According to r2SCAN-L, CdI2-type hafnium ditelluride has a computed band gap of 0.00 eV.
According to DFT (PBEsol), the (001) surface of RbSrCl3 in Pnma (7.6 Å film) has a computed band gap of 4.64 eV.
According to r2SCAN+SOC, a (010) slab of Ga3NPSb in Cm (7.5 Å film) has a computed band gap of 1.61 eV.
At the hybrid DFT (HSE06) level, the (11-20) surface of Sc4Ru2ZnGa in R-3m (4.6 Å film) shows a computed band gap of 0.00 eV.
According to r2SCAN+rVV10, the (101) surface of Fe3Co2Pd in P4/mmm (10.4 Å film) has a computed band gap of 0.00 eV.
At the DFT (LDA) level, Pd7CuP2 in I4/mmm shows a computed band gap of 0.00 eV.
According to HSEsol, the (010) surface of SrRhBi in P21/m (11.3 Å film) has a computed band gap of 0.00 eV.
At the DFT (r2SCAN) level, KNaGe2As2 in P3m1 shows a computed band gap of 0.66 eV.
According to vdW-DF2, a (10-10) slab of Y3Pd2Sn3 in P-62m (6.5 Å film) has a computed band gap of 0.00 eV.
At the hybrid DFT (HSE06) level, a (001) slab of Ta5WMo6 in Immm (13.5 Å film) shows a computed band gap of 0.00 eV.
According to M06, Pb4CdTeSSe3 in Pm has a computed band gap of 1.39 eV.
In experiments on Sc2S3 (Fddd), the optical gap is 2.53 eV (at an unstated temperature, by diffuse reflectance, on a powder). According to rev-vdW-DF2, a 2D form of scandium(III) sulfide (Sc2S3) in P-3m1 (1 layer) has a computed band gap of 1.90 eV.
According to rev-vdW-DF2, a (110) slab of Nb4Mo3Cr in P4/mmm (11.2 Å film) has a computed band gap of 0.00 eV.
According to HISS, a film with its surfaces parallel to the (010) planes of Mg2Zn3Al2 (about 10 Å thick (on the ordered crystal's own axes), with Hg for the outermost Mg) has a computed band gap of 0.00 eV.
According to hybrid DFT (HSE06), Zr4TiZn in P4/mmm has a computed band gap of 0.00 eV.
At the hybrid DFT (HSE06) level, the (100) surface of Ni5Ge in Cmmm (5.3 Å film) shows a computed band gap of 0.00 eV.